Simulation summary

Calculations on Ba3SrRhAu (space group Pmm2) with DFT-PBEsol yield a ΔEf of -0.30 eV/atom.
Calculations on ZrIn₂ (space group I4₁/amd, #141) with DFT (LDA) (remark: doubtful: it includes the strain energy of another functional's geometry) yield a ΔEf of -0.38 eV/atom. Measurements on it find a formation enthalpy of -114.6 kJ/mol (298 K, drop solution calorimetry in liquid aluminium).
With DFT (r2SCAN), we obtain for BaTaSe₃ (space group P6₃/mmc, #194) a ΔEf of -1.52 eV/atom.
With DFT (r2SCAN), we obtain for SrMgZnCuSi₂ (space group C2/m, #12) a ΔEf of -0.30 eV/atom.
Calculations on CaLa₂As₂ (space group P4/mbm, #127) with OFR2 (remark: doubtful: it includes the strain energy of another functional's geometry) yield a ΔEf of -1.36 eV/atom.
With DFT (r2SCAN), we obtain for Cs₂NbBr₂I₄ (space group C2/m, #12) a ΔEf of -1.40 eV/atom.
Calculations on Sn₃Bi₆SbAs₂ (space group C2/m, #12) with DFT-PBEsol yield a ΔEf of 0.06 eV/atom.
Calculations on Hf₃Ir₂RhAl₃ (space group P6̄2m, #189) with DFT (r2SCAN) yield a ΔEf of -0.98 eV/atom.